Calculated properties

formula  space group  functional  average volume per atom [Å³ per atom]  measured
CoGeLa2O6  P2_1/c  r²SCAN+U  12  -
PdPt3As  Cmcm  r²SCAN  16  -
FSeY  R-3m  r²SCAN  21  FSeY (Pnma): volume 21.28 Å³/atom (diffraction)
GaMg2Pd  P6_3/mmc  r²SCAN  18  -
CdMnH2F8  C2/m  r²SCAN+U+rVV10  12  -
CuGaSc  P6_3/mmc  r²SCAN  16  -
Bi4Br2Ir  C2/m  r²SCAN+rVV10  31  -
F7PuZr  P2_1  r²SCAN+U  17  -
Ba2ClO3Tb  P4/nmm  r²SCAN  21  -
CaLa12Ni6  Im-3  r²SCAN  30  -
LuNpO6Ra2  Fm-3m  r²SCAN  17  -
Ga2Ir7La3  R-3m  r²SCAN  18  -